Computed values

According to HSE06, Hf2Zr2CN3 (Pmm2) (on the lattice of Hf2Ti2CN3) has a theoretical band gap of 0.00 eV.
At the r²SCAN level, chalcopyrite-type ZnGeP2 (+1% biaxial strain in the (110) plane, other dimensions held) shows a theoretical band gap of 1.47 eV. Experiment gives unstrained ZnGeP2 (chalcopyrite, I-42d) a band gap of 2.2 eV (0 K, direct).
According to HSE06+D3(BJ), ZrMo2O8 (C2/m) (+3.38% shear strain between [100] and [010]) has a theoretical band gap of 4.68 eV.
At the HSEsol level, Rb4CdP2 (R-3m) shows a theoretical band gap of 1.25 eV.
According to HSE06, Zn4SSe2Te (Cmmm) has a theoretical band gap of 0.00 eV.
At the RS-DDH level, ZrGeO4 (Cmmm) shows a theoretical band gap of 3.40 eV.
According to DSH+SOC, La3LuO6 (P3m1) (+3.6% uniaxial strain along [0001]) has a theoretical band gap of 6.48 eV.
At the HSE03 level, Ti4SeS (P-6m2) (on the lattice of Hf4SeS) shows a theoretical band gap of 0.00 eV.
According to HSE06, LiCu3TiSe4 (P-43m) has a theoretical band gap of 2.24 eV. In experiments on it, the band gap is 1.86 eV (powder, diffuse reflectance).
At the PBEsol level, Ag2ZnHfTe4 (I-4) shows a theoretical band gap of 0.84 eV.
At the mBJ level, KAu2PSe4 (I222) (at 1.5 GPa) shows a theoretical band gap of 1.16 eV.
According to GFN1-xTB (tight binding), AlB4N5 (Imm2) (+2% biaxial strain in the (001) plane, other dimensions held) has a theoretical band gap of 2.77 eV.